KSnPBr2 (P-6m2)
functional: DFT (PBEsol)
elastic constant C44: 10.08 GPa
Poisson's ratio (Hill average): 0.364
longitudinal speed of sound in a polycrystal: 3.221 km/s
transverse speed of sound in a polycrystal: 1.488 km/s
elastic Debye temperature: 157.7 K

wurtzite aluminium arsenide, +1.2% biaxial strain in the (10-10) plane
functional: DFT (PBEsol)
static permittivity: 11.8
expt.: unstrained AlAs (F-43m): static permittivity = 10.06 (300 K, derived from the measured refractive index)